Calculated properties

When Al2Tl2SSe3 [P3m1, No. 156] (-0.8% uniaxial strain along [1-100]) is calculated with PBEsol+D3, the me* is 0.09 m_e.

We ran optB88-vdW on CrCl2 [Pnn2] and found that its volume is 22.1 A^3/atom. Experiment gives CrCl2 (Pnnm) a volume of 23.00 Å³/atom (diffraction).

When Sn3ZrSe8 [P-3m1, No. 164] (+1.5% biaxial strain in the (0001) plane, other dimensions held) is calculated with DFT (LDA), the total energy per atom referenced to zero strain is 4.921 meV/atom and the mean in-plane stress (negative in compression) is 2.071 GPa.

We ran DFT-PBEsol on Zr2CaSrO6 [P4/mmm, No. 123] and found that its formation energy from the elements is -3.29 eV/atom.

When cupric oxide [P42/mmc, No. 131] (-2% uniaxial strain along [110]) is calculated with PET-MAD-S 1.6 (machine-learned potential), the frequency of the lowest Γ-point optical mode (negative values denote imaginary frequencies) is 169.7 cm⁻¹.

When WMo2 [P-3m1] (+2.4% uniaxial strain along [0001]) is calculated with EAM (force field), the total energy per atom referenced to zero strain is 8.769 meV/atom and the tension-positive uniaxial stress is 7.252 GPa.

When MoWO6 [P6/mmm, No. 191] is calculated with DFT-PBEsol (remark: doubtful: it includes the strain energy of another functional's geometry), the formation energy from the elements is -2.07 eV/atom.

We ran DFT (LDA) on rock-salt scandium monosulfide (remark: without LO-TO splitting) and found that its highest phonon wavenumber at q = 0 (without LO–TO splitting) is 342 cm⁻¹.

When BiP4TaO10 [Pc] is calculated with DFT-r2SCAN, the formation energy from the elements is -1.80 eV/atom.

When Sn3Ge2SiN8 [Pm, No. 6] (+1.5% uniaxial strain along [100]) is calculated with RPBE, the me* is 0.20 m_e.

We ran DFT-PBEsol on ErPt5 [P6/mmm] (-1.6% uniaxial strain along [11-20]) and found that its net spin moment is 0.43 Bohr magnetons per atom.

We ran SevenNet-l3i5+D3(BJ) (machine-learned potential) on GaInCu2O4 [P-6m2, No. 187] (-0.75% uniaxial strain along [0001]) and found that its volume is 12.4 A^3/atom.

We ran DFT-r2SCAN on Nb2Ta2AsP3 [C2, No. 5] and found that its smallest first-neighbour distance of phosphorus is 2.525 Å and its d_max from P to its first coordination shell is 2.569 Å.

We ran rev-vdW-DF2 on PbZnO2 [P4mm, No. 99] and found that its formation energy from the elements is -1.19 eV/atom.

We ran DFT-PBE on Zr2GeSiO8 [I-4, No. 82] (+0.8% uniaxial strain along [100]) and found that its total energy per atom referenced to zero strain is 0.516 meV/atom and its tension-positive uniaxial stress is 2.197 GPa.

When W3MoS6Se2 [Imm2] is calculated with MS2 (remark: doubtful: it includes the strain energy of another functional's geometry), the formation energy from the elements is -0.76 eV/atom.

When In5SbAs4 [R3m] is calculated with DFT-PBEsol, the volume is 29.5 A^3/atom.

When Co2C [Pnnm] (+1.5% shear strain between [001] and [010]) is calculated with DFT-r2SCAN, the mean NN distance is 1.880 Å, the smallest first-neighbour distance of carbon is 1.880 Å and the d_max from C to its first coordination shell is 1.895 Å.

We ran DFT-r2SCAN on Pt5Co3Al8 [Pmmm] and found that its density of states within about 0.4 eV of the Fermi energy is 0.281 states/eV per atom, its spin polarization near the Fermi level is 13.63 % and its maximum local spin moment is 1.292 Bohr magnetons.

When Ta2WHfSi4 [Pm, No. 6] is calculated with DFT (LDA), the volume is 14.9 A^3/atom.

When Pt4GeSi3 [Cmc21] is calculated with DFT-r2SCAN (remark: doubtful: it includes the strain energy of another functional's geometry), the formation energy from the elements is -0.63 eV/atom.

We ran DFT-HSE06 on Ti3ZrO8 [C222, No. 21] and found that its calculated minimum direct energy gap is 3.741 eV.

We ran MACE-MPA-0 (machine-learned potential) on In2Cu3Ag [Amm2, No. 38] (remark: without LO-TO splitting) and found that its highest phonon wavenumber at q = 0 (without LO–TO splitting) is 174 cm⁻¹.

We ran DFT-r2SCAN on Hf3SiO8 [Immm, No. 71] (-0.75% biaxial strain in the (100) plane) and found that its me* is 0.93 m_e.

When Pb2FeNbO6 [Amm2] is calculated with DFT-PBEsol (remark: doubtful: it includes the strain energy of another functional's geometry), the formation energy from the elements is -1.73 eV/atom.

We ran rev-vdW-DF2 on Mn2PCl [P3m1, No. 156] and found that its calculated energy band gap is 0.00 eV.

We ran HSE06@PBE on lithium hydroxide [P4/nmm, No. 129] and found that its calculated energy band gap is 6.15 eV.

We ran PBE+U on PbCoBO4 [Pnma] and found that its formation energy from the elements is -1.93 eV/atom.

We ran DFT-HSE06 on Sr3BPO3 [P63/mmc, No. 194] and found that its calculated minimum direct energy gap is 3.222 eV.

We ran rVV10 on B2NP [P-6m2] and found that its frequency of the lowest Γ-point optical mode (negative values denote imaginary frequencies) is -176.5 cm⁻¹.

We ran DFT-PBE on CaSn3Se2S2 [P4/mmm] and found that its calculated energy band gap is 0.00 eV.

We ran SCAN on AsAl2BN4 [Cm, No. 8] (at 6 GPa) and found that its me* is 1.11 m_e.